First-principles data

Compound, Symmetry, Functional, Remark, Result, experiment
Cu2NiO4Si, P2/m, PET-OMat-S (machine-learned potential), without LO-TO splitting, top zone-centre optical mode 755 cm-1, -
α-SSn, Pnma, HSE06, -, calculated bandgap 1.35 eV, "band gap = 1.05 eV (alpha-SSn, orthorhombic Pnma)"